Simulation summary

In experiments on InGaO3 (P63/mmc), a = 3.31, c = 12.039 Å (diffraction). Calculations on hexagonal InGaO3 (P63/mmc) with r2SCAN+D4 yield a unit cell dimension a of 3.313 Å and a cell parameter along the c axis of 12.014 Å. Calculations on chalcopyrite CuGaTe2 with vdW-DF-cx yield a volume of 27.2 Å³ per atom. Experimentally, FePt (P4/mmm) has a net moment of 1.7 μB/atom. With LAK, we obtain for L10 FePt a magnetic moment per atom of 1.82 μB/atom. Experiment gives LuN (Fm-3m) a formation enthalpy of -339 kJ/mol, or -1.76 eV/atom (rock salt). Calculations on rock-salt LuN with r2SCAN+D4 yield a formation energy of -2.14 eV/atom. Calculations on CeRh3 (Pm-3m) with revPBE+D3 yield a formation energy of -0.60 eV/atom. As measured, HgTe (F-43m) has a formation enthalpy of -33.9 kJ/mol, or -0.176 eV/atom (298 K). Calculations on zinc-blende HgTe with r2SCAN+rVV10, corrected for spin-orbit coupling yield a formation energy of -0.18 eV/atom. With GGA-PBE, we obtain for Re4Si7 (Cm) a unit cell dimension a of 23.270 Å, a b-axis length of 3.157 Å and a cell parameter along the c axis of 8.340 Å. Measurements on In2S6Zn3 (P3m1) find a volume of 22.29 Å³/atom (diffraction). With r²SCAN, we obtain for In2S6Zn3 (P3m1) a volume of 21.6 Å³ per atom.